| crystal | symmetry | theory | volume [Å³/atom] | experiment |
|---|---|---|---|---|
| BPt | P-3m1 | r²SCAN | 11.6 | BPt (P63/mmc): volume = 9.91 Å³/atom (diffraction) |
| RhRuZr2 | Fm-3m | r²SCAN | 17.5 | - |